Compound, Space group, Case, Method, Volume [Å³ per atom], expt.
yttrium pentaphosphide (YP₅), "P2₁/m, No. 11", +0.8% axial strain in the [010] direction, HSE06, 20, -
SnPb₃S₄, "C2/m, No. 12", -, r2SCAN+SOC, 26, -
MgSeO4, I-4, +1.5% biaxial strain in the (001) plane, MS0, 19, -
ordered K₁.₅Rb₀.₅GeAs₂, "Cm, No. 8", -, MACE-MPA-0 (machine-learned potential), 32, -
PbLaKF₆, "P3, No. 143", -, HSE06, 16, -
chalcopyrite copper gallium selenide, -, -, PET-MAD-S 1.6 (machine-learned potential), 22, "volume 21.76 Å³/atom (293 K, diffraction)"
Cd₃PbSe₃Te, "Pmm2, No. 25", (010) in-plane biaxial strain of +3%, PBEsol, 33, -
GaAuCaBa, "R3m, No. 160", -, PBEsol, 33, -
Ga₆Ca, "P4/mmm, No. 123", -, HSEsol, 20, -
GaPtV, "F4̄3m, No. 216", -, PBEsol, 16, -
Cr3Si-type RhNb₃, -, -, SG4, 17, volume 16.73 Å³/atom (diffraction)
InPtZrLi, "F4̄3m, No. 216", (001) in-plane biaxial strain of +2%, MACE-MPA-0 (machine-learned potential), 18, -
MoV, "Pm3̄m, No. 221", -, LDA, 14, -
CaCdZn2Se4, Pmm2, -, PBEsol, 26, -
LiLaTe2, R-3m, -, PBEsol, 30, -
ordered In₀.₇₅Ga₀.₂₅P₀.₇₅Sb₀.₂₅, "R3m, No. 160", -, r2SCAN+SOC, 26, -
white elemental phosphorus, "P1̄, No. 2", -, PET-MAD-S 1.6+D3(BJ) (machine-learned potential), 26, "volume 26.47 Å³/atom (158 K, diffraction)"
ordered MgSe₀.₁₂₅S₀.₁₂₅Te₀.₇₅, "Pm, No. 6", -, TPSSh, 31, -
CuPdIrTi, "F4̄3m, No. 216", -, HSE12s, 14, -
dimanganese nitride (Mn₂N), "P6₃/mmc, No. 194", (0001) in-plane biaxial strain of +3.6%, TPSS, 9, -
SrCaTiPtO6, I-4, -, r2SCAN, 12, -
rhombohedral barium titanium oxide, -, (112̄0) in-plane biaxial strain of -0.8%, PBEsol, 13, unstrained BaTiO3 (R3m): volume 12.84 Å³/atom (diffraction)
PdCuAs, "P4/nmm, No. 129", -, PBEsol, 15, -
BeCd3S2Te2, R3m, -, HSEsol, 26, -
In3AlO6, R3, -, HSE12s+SOC, 11, -
dihafnium sulfide (Hf₂S), "P3̄m1, No. 164", -, AM05, 19, -
IrCo₃, "P6̄m2, No. 187", -, r2SCAN, 12, -
ordered AgGaTe₀.₅S₁.₅, "C2, No. 5", -, MACE-MPA-0 (machine-learned potential), 24, -
c-boron nitride, -, (111) in-plane biaxial strain of -0.5%, LDA, 6, unstrained BN (F-43m): volume 5.91 Å³/atom (diffraction)
Al₃CuCa₃Ge₂, "P6̄2m, No. 189", -, AM05, 20, -
AlTe, C2/m, -, LDA, 24, -
SiAsS, P-1, -1.2% uniaxial strain along [100], HSE06+D3, 24, -